Calculated properties

According to PET-MAD-S 1.6+D3(BJ) (machine-learned potential), ordered Sc$_{0.8}$Al$_{0.2}$N (I4/mmm) has a cell volume per atom of 11 A^3/atom.
According to SevenNet-0 (machine-learned potential), MoCo$_2$ (Fd$\bar{3}$m) has a cell volume per atom of 12 A^3/atom.
At the GGA-PBEsol level, ordered Ge$_{0.5}$Si$_{0.5}$O$_2$ (Cmmm) (uniaxial [001] strain of -2%) shows a cell volume per atom of 9 A^3/atom.
According to GFN1-xTB (tight binding), GaB$_5$N$_4$P$_2$ (Amm2) (P = 1.5 GPa) has a cell volume per atom of 12 A^3/atom.
According to GGA-PBE, In3V3N8 (Pm) has a cell volume per atom of 15 A^3/atom.
According to SevenNet-l3i5+D3(BJ) (machine-learned potential), MgCd$_3$Zn$_2$Te$_6$ (P3m1) ((0001) plane strained biaxially by +1%) has a cell volume per atom of 33 A^3/atom.
At the PET-OMat-S (machine-learned potential) level, GeScSbS$_4$ (I$\bar{4}$m2) shows a cell volume per atom of 22 A^3/atom.
When unstrained CaMnBi2 (P4/nmm) is measured, the volume is 28.05 Å³/atom (diffraction). At the GGA-PBEsol level, CaMnBi2 (P4/nmm) (+1.2% biaxial strain in the (100) plane) shows a cell volume per atom of 26 A^3/atom.
At the PBE+D3(BJ) level, WMoS$_2$Se$_2$ (P3m1) shows a cell volume per atom of 18 A^3/atom.
At the PET-OMat-S (machine-learned potential) level, Li2ZrWO6 (R3) shows a cell volume per atom of 11 A^3/atom.
At the TPSS level, Ti$_2$NbGe$_6$ (C222) ((010) plane strained biaxially by -2%) shows a cell volume per atom of 15 A^3/atom.
According to GGA-PBEsol, ordered Hf$_{0.75}$Zr$_{0.25}$O$_2$ (P$\bar{1}$) (P$\bar{1}$ configuration, 41% heteroatomic pairs) has a cell volume per atom of 11 A^3/atom.
According to GGA-PBEsol, CSi$_3$ (P$\bar{4}$m2) has a cell volume per atom of 15 A^3/atom.
At the PET-OMat-S (machine-learned potential) level, ZrTi3Si4 (Cmc21) (-1.5% biaxial strain in the (100) plane) shows a cell volume per atom of 15 A^3/atom.
Experimentally, AlN (P63mc) has a volume of 10.43 Å³/atom (diffraction). At the optB86b-vdW level, cubic AlN (F$\bar{4}$3m) shows a cell volume per atom of 11 A^3/atom.
At the GGA-PBEsol level, famatinite-type Cu$_3$AsSe$_4$ (uniaxial [001] strain of +0.75%) shows a cell volume per atom of 21 A^3/atom.